Simulation summary

[PET-OMAD-S (machine-learned potential)] zinc blende AlP, biaxially strained by +0.75% in the (001) plane (remark: without LO-TO splitting): highest optical phonon frequency at Γ = 429 1/cm; vs measured: unstrained AlP (zincblende, F-43m): zone-centre TO phonon = 54.5 meV
[GGA-PBEsol] gallium aluminum arsenide GaAl2As3 in P3m1, under uniaxial strain of +1.6% in the [1-100] direction, other dimensions fixed (remark: without LO-TO splitting): highest optical phonon frequency at Γ = 364 1/cm
[rigid-ion Morse (force field)] ordered ZnSn0.5Ge0.5O3 in R3 (remark: without LO-TO splitting): highest optical phonon frequency at Γ = 842 1/cm
[PET-OMat-S (machine-learned potential)] MgAl2 in P-3m1 (remark: without LO-TO splitting): highest optical phonon frequency at Γ = 266 1/cm
[rVV10] GeSb2S4 in R3m, under 3 GPa pressure (remark: without LO-TO splitting): highest optical phonon frequency at Γ = 292 1/cm
[LDA] ZrTi2N3 in P-3m1, at 7.5 GPa (remark: without LO-TO splitting): highest optical phonon frequency at Γ = 633 1/cm
[MACE-MPA-0 (machine-learned potential)] CsBa2PI2 in P-6m2, under +2.25% shear between [0001] and [11-20] (remark: without LO-TO splitting): highest optical phonon frequency at Γ = 203 1/cm
[PET-OMAD-S (machine-learned potential)] ordered Sn0.5Si1.5GeC in Pmm2 (remark: doubtful: it relaxed to a cell whose proportions differ from the given one's by over 8%; without LO-TO splitting): highest optical phonon frequency at Γ = 669 1/cm
[SevenNet-0 (machine-learned potential)] La2RuAlO6 in Fm-3m (remark: without LO-TO splitting): highest optical phonon frequency at Γ = 774 1/cm
[GGA-PBE] BiTe in Fm-3m, +1% biaxial strain in the (110) plane (remark: without LO-TO splitting): highest optical phonon frequency at Γ = 90 1/cm; vs measured: BiTe (P-3m1): highest zone-centre phonon = 128 cm⁻¹ (film, Raman at room temperature)
[SevenNet-l3i5 (machine-learned potential)] Pb5GeS4Se2 in C2/m (remark: without LO-TO splitting): highest optical phonon frequency at Γ = 214 1/cm
[PBE+D3(BJ)] ordered W0.5Mo0.5S1.5Se0.5 in P3m1, biaxially strained by +1% in the (0001) plane (remark: without LO-TO splitting): highest optical phonon frequency at Γ = 439 1/cm
[GGA-PBEsol] scheelite-type ThGeO4, biaxially strained by -0.75% in the (001) plane (remark: without LO-TO splitting): highest optical phonon frequency at Γ = 756 1/cm
[MACE-MPA-0 (machine-learned potential)] B4NAsSb2 in R3m (remark: without LO-TO splitting): highest optical phonon frequency at Γ = 926 1/cm
[PET-MAD-S 1.6 (machine-learned potential)] hexagonal-diamond Ge in P63/mmc, under +1.2% shear between [11-20] and [0001] (remark: without LO-TO splitting): highest optical phonon frequency at Γ = 290 1/cm; vs measured: unstrained Ge (4-layer polytype, P63/mmc): highest zone-centre phonon = 299 cm⁻¹ (powder, Raman)
[GGA-PBEsol] rock salt LuS (remark: without LO-TO splitting): highest optical phonon frequency at Γ = 293 1/cm